Calculated properties

| compound | symmetry | case | experiment | functional | remark | result |
|---|---|---|---|---|---|---|
| BiMg2GaO6 | No. 146 | carriers: electrons | - | PBEsol, with HSE06's band energies | - | acoustic phonons' share of the electrons' resistance, to the nearest 5% 0.00 %; electrons' density-of-states mass on HSE06's bands 0.40 mₑ |
| Pb7Bi4Te13 | No. 2 | - | - | HSE06 | - | calculated least direct gap 1.18 eV |
| Ba3Al2Si3 | No. 63 | - | - | vdW-DF3-opt2 | - | volume 28.1 Å³ per atom |
| (112)-oriented ThNi2Si2 surface | No. 139 | non-spin-polarized | - | r2SCAN | - | work function 4.06 eV |
| ZnAlAsSe | P3m1 | temperature: 300, grain: 20 | - | Boltzmann equation in PET-MAD, on a structure that the potential relaxed and DFT didn't | - | mean lattice thermal conductivity in grains of 20 nm at 300 K by the Boltzmann equation in a learned potential 4.09 W/(m K) |
| hafnium lead carbide (Hf2PbC) | No. 166 | - | - | r2SCAN, intrinsic part, bands filled at 300 K | - | spin Hall conductivity in r2SCAN with the spin along its own flow 190 ħ/e S/cm; spin Hall conductivity in r2SCAN -448 ħ/e S/cm |
| BaSrHgGe | F-43m | - | - | r2SCAN | - | Debye mean of the sound speeds 2.06 km/s; highest sound speed in any direction 3.21 km/s; lowest sound speed in any direction 1.81 km/s; acoustic impedance of a polycrystal 20.2 MRayl; least lattice thermal conductivity at 300 K by Cahill's model 0.37 W/(m K) |
| LiBiO3 | R-3 | - | - | r2SCAN | - | energy of formation -1.29 eV per atom |
| LaBiFe2O6 | No. 146 | - | - | r2SCAN+U, with HSE06's ε∞ | - | highest vibration at Γ, with the longitudinal shift 676 cm⁻¹ |
| (0001)-oriented CsSnBi surface | No. 186 | - | - | r2SCAN | - | surface energy 0.29 J/m² |
| TlCuHfSe3 | No. 63 | temperature: 600, bands: hse06, doping: 19 | - | Boltzmann transport with scattering in proportion to the density of states (r2SCAN's bands fitted to HSE06's, without spin-orbit coupling) | - | Seebeck coefficient with 10¹⁹ electrons per cm³ at 600 K, with scattering in proportion to the density of states -441 μV/K; Seebeck coefficient with 10¹⁹ holes per cm³ at 600 K, with scattering in proportion to the density of states 349 μV/K |
| BeScAlTiO6 | No. 33 | - | - | r2SCAN | - | lattice thermal conductivity in its best direction at 300 K by the Boltzmann equation in r2SCAN 3.24 W/(m K) |
| Cu9Sc5Se12 | Pm | - | - | AMSET without the carriers' screening of phonons (r2SCAN's bands fitted to HSE06's, with spin-orbit coupling) | - | mobility of electrons at 300 K by AMSET 33 cm²/(V s); peak power factor with electrons at 300 K by AMSET 4.1 μW/(cm K²); Seebeck coefficient with 10¹⁹ electrons per cm³ at 300 K by AMSET -292 μV/K; peak figure of merit with electrons at 300 K for an assumed lattice 0.11; mobility of electrons at 300 K by AMSET along the second-best axis 9 cm²/(V s); rate at which polar phonons scatter electrons in the pure crystal at 300 K 51.6 per ps |
| zircon-type yttrium orthovanadate | - | - | band gap = 3.5 eV (host of activated phosphor) | HSE06 | - | calculated least direct gap 4.49 eV |
| AuSbTe | C2/c | - | - | HSE06 | - | calculated least direct gap 0.71 eV |
| ScHf3N4 | No. 166 | - | - | anisotropic Eliashberg theory in r2SCAN | - | superconducting temperature by anisotropic Eliashberg theory in r2SCAN 7.8 K |
| Cu | Fm-3m | (311) surface | work function = 4.42 eV ((311) face) | r2SCAN | - | work function 4.47 eV |
| LiGeBS4 | No. 82 | - | - | r2SCAN | - | electronic permittivity by r2SCAN 5.27 |
| PtSi2 | Fm-3m | - | - | r2SCAN, from the Fermi surface | - | mean plasma frequency 5.13 eV |
| Cu(NH2)2 | No. 12 | - | - | r2SCAN+rVV10 | - | volume 7.9 Å³ per atom |
| aluminum arsenide (AlAs) | No. 55 | (100) face | AlAs (F-43m): ionisation energy = 6 eV | r2SCAN+rVV10 | - | ionization potential 5.68 eV |
| α-magnesium hydride | - | - | - | MPB, on r2SCAN with the gap of HSE06 | - | least pitch of two waveguides at 450 nm 939 nm |
| KNaSnSi3As6 | No. 2 | - | - | Boltzmann equation in r2SCAN | - | share of the lattice thermal conductivity that is tunnelling between modes in r2SCAN at 300 K 36 %; ratio of the best direction's lattice thermal conductivity to the worst's at 300 K by the Boltzmann equation in r2SCAN 2.55; lattice thermal conductivity in its worst direction at 300 K by the Boltzmann equation in r2SCAN 0.33 W/(m K); mean width of the phonons, as a share of their frequency, in r2SCAN at 300 K 3.2 %; mean lattice thermal conductivity at 300 K by the Boltzmann equation in r2SCAN 0.65 W/(m K) |
| pyrochlore dysprosium titanate | - | - | - | r2SCAN | - | energy of formation -3.67 eV per atom |
| SrC3H | No. 164 | - | - | r2SCAN | - | bulk modulus 110 GPa |
| W2SiTeSe5 | No. 3 | - | - | r2SCAN+rVV10 with independent particles and HSE06's gap | - | spread of the onset of absorption between polarisations 0.92 eV; electronic permittivity by independent particles 8.46; limiting solar efficiency of a film 500 nm thick 25.5 %; absorption coefficient at 589 nm 8.06 per μm |
| Ta4CoSi | I422 | - | - | r2SCAN | - | net moment 0.00 μB per atom |
| HfZr2O6 | No. 74 | - | - | r2SCAN | - | shear modulus 42 GPa; Young's modulus 117 GPa |
| HgSb2S4 | No. 12 | - | - | r2SCAN+D4 | - | volume 25.2 Å³ per atom |
| TlGaSiO4 | No. 33 | temperature: 300 | - | Boltzmann equation in PET-MAD, on a structure that the potential relaxed and DFT didn't | - | share of the lattice thermal conductivity that is tunnelling between modes at 300 K by the Boltzmann equation in a learned potential 38.70 %; share of the heat-carrying phonons' scattering that is by four-phonon collisions at 300 K by the Boltzmann equation in a learned potential 17.2 %; free path beyond which half of the heat is carried at 300 K by the Boltzmann equation in a learned potential 3.1 nm; lattice thermal conductivity along a at 300 K by the Boltzmann equation in a learned potential 0.88 W/(m K); lattice thermal conductivity along b at 300 K by the Boltzmann equation in a learned potential 0.74 W/(m K); lattice thermal conductivity along c at 300 K by the Boltzmann equation in a learned potential 0.81 W/(m K) |
| Rb4Ga4Ge19 | P-43n | (310) surface | - | r2SCAN | may be polar | surface energy 0.85 J/m² |
| CuHgZnGaTe4 | No. 82 | temperature: 900, bands: hse06, carriers: holes, doping: 19 | - | strained cells' stresses (r2SCAN) | - | longitudinal modulus, as AMSET was given it 79 GPa |